PBE run on 1T-vanadium(IV) telluride (space group P-3m1), using the PtTe2 cell parameters finished: net magnetic moment = 0.55 μB/atom
PBEsol run on trigonal IMnNiSb (space group P3m1), using the FeNiSbI cell parameters finished: net magnetic moment = 0.72 μB/atom
PBE run on orthorhombic Cl2CoCrF2 (space group Cmmm) finished: net magnetic moment = 0.17 μB/atom
PBE run on trigonal AgCo2 (space group P-3m1) finished: net magnetic moment = 1.12 μB/atom
PBE+U run on hexagonal Gd2OsRe3 (space group P63/mmc) finished: net magnetic moment = 2.33 μB/atom
LDA run on orthorhombic copper cobalt tin selenide (Cu2CoSnSe4) (space group Fmm2), -3% [001] uniaxial strain finished: net magnetic moment = 0.00 μB/atom
r2SCAN0 run on trirutile O6Ta2V, moments aligned ferromagnetically finished: net magnetic moment = 0.33 μB/atom
WC run on C14 Laves phase Fe2Nb (space group P63/mmc) finished: net magnetic moment = 0.67 μB/atom
PBE run on VGa3 (space group Pm-3n), at 15 GPa (remark: not the ground state) finished: net magnetic moment = 0.11 μB/atom
r²SCAN run on Ba2FeHg2F10 (space group C2/m) finished: net magnetic moment = 0.28 μB/atom
vdW-DF-cx run on tetragonal AlFeLa2O6 (space group P4/mmm), pressurized to 10 GPa finished: net magnetic moment = 0.24 μB/atom
PBE run on hexagonal Fe4NbSc (space group P-6m2), pressurized to 2.5 GPa finished: net magnetic moment = 0.94 μB/atom; vs experimental value: Sc0.5Nb0.5Fe2 (alloy, P63/mmc) at ambient pressure: saturation moment per atom = 0.1433 μB (4 K, magnetometry)
RPBE run on rhombohedral ordered MnZr0.5Ti0.5O3 (space group R3), +3.6% (0001) biaxial strain, out-of-plane dimension fixed (remark: not the ground state) finished: net magnetic moment = 1.00 μB/atom
PBEsol run on Co (space group Fm-3m), spins alternating (001) planes finished: net magnetic moment = 0.00 μB/atom; vs experimental value: Co (fcc, Fm-3m): saturation moment per atom = 1.7 μB (bulk phase value)
PBE+D2 run on cubic AsMnPd2 (space group Fm-3m) finished: net magnetic moment = 1.05 μB/atom
PBE0 run on rhombohedral CdMnSe2 (space group R3m) (remark: not the ground state) finished: net magnetic moment = 1.25 μB/atom